DFT results

trigonal Ta2WS4Se2 [P3m1]
functional: HSE06+D3(BJ)
cell volume per atom: 19.0 Å^3/atom

rhombohedral Ti2Ni5 [R-3m]
functional: r2SCAN
cell volume per atom: 12.2 Å^3/atom

tetragonal tungsten digermanide [I4/mmm], +1.2% (001) biaxial strain
functional: optB88-vdW
cell volume per atom: 16.2 Å^3/atom

tetragonal CuPd5Cd2 [I4/mmm]
functional: SevenNet-l3i5 (machine-learned potential)
cell volume per atom: 16.1 Å^3/atom

monoclinic NbPt3 [P21/m], P = 5 GPa
functional: r2SCAN
cell volume per atom: 15.4 Å^3/atom
experiment: NbPt3 (P21/m) at ambient pressure: volume 15.35 Å³/atom (diffraction)

MgZr3N4 [Pm-3m]
functional: HISS+SOC
cell volume per atom: 11.5 Å^3/atom

trigonal NbMo2CrN4 [P3m1], P3m1 ordering, 4% unlike pairs
functional: BEEF-vdW
cell volume per atom: 9.9 Å^3/atom

rhombohedral Cu7S5SeTe [R3m], P = 3 GPa
functional: PET-MAD-S 1.6 (machine-learned potential)
cell volume per atom: 18.0 Å^3/atom

Ni2Ag3Cu2 [C2/m]
functional: MACE-MPA-0 (machine-learned potential)
cell volume per atom: 14.3 Å^3/atom

rhombohedral Lu6TeO12 [R-3]
functional: r2SCAN
cell volume per atom: 12.9 Å^3/atom

tetragonal BaLaFe2O6 [P4/mmm]
functional: PET-OMat-S (machine-learned potential)
cell volume per atom: 12.6 Å^3/atom

tetragonal TaAu6Ni [P4/mmm]
functional: PBEsol
cell volume per atom: 16.5 Å^3/atom

triclinic ordered InTe0.25Se0.25S0.5 [P1]
functional: r2SCAN+D3(BJ)
cell volume per atom: 29.9 Å^3/atom

orthorhombic RhIn2 [Pnma]
functional: PET-OMat-S (machine-learned potential)
remark: doubtful: it relaxed to a cell whose proportions differ from the given one's by over 8%
cell volume per atom: 20.1 Å^3/atom

trigonal SnAs4Se7 [P-3m1], +2.4% uniaxial deformation along [11-20]
functional: r2SCAN+rVV10
cell volume per atom: 23.8 Å^3/atom

Sc4SnSe3 [Cmmm]
functional: HISS
cell volume per atom: 21.5 Å^3/atom

trigonal VTi2Si3C6 [P3m1], +2% uniaxial deformation along [11-20]
functional: PBEsol
cell volume per atom: 11.4 Å^3/atom

tetragonal CoPd2Zn [P4mm], +1.5% (001) biaxial strain
functional: LDA
cell volume per atom: 12.8 Å^3/atom

hexagonal YRu3AlSn [P63/mmc]
functional: r2SCAN
cell volume per atom: 18.2 Å^3/atom

tetragonal LiSr2AuO4 [P4/mmm], -2% (001) biaxial strain
functional: HSE06
cell volume per atom: 13.5 Å^3/atom

monoclinic ordered Mg0.25Hg0.75Se0.25S0.25Te0.5 [Cm]
functional: r2SCAN
remark: doubtful: two programs disagree under PBEsol
cell volume per atom: 30.6 Å^3/atom

B2S2O9 [C2], +1% biaxial strain in the (001) plane
functional: rev-vdW-DF2
cell volume per atom: 10.8 Å^3/atom

hexagonal TaTi2C2 [P63/mmc]
functional: PET-OMat-S (machine-learned potential)
cell volume per atom: 12.8 Å^3/atom

hexagonal Sc2InSe [P63/mmc]
functional: HSE06
cell volume per atom: 22.4 Å^3/atom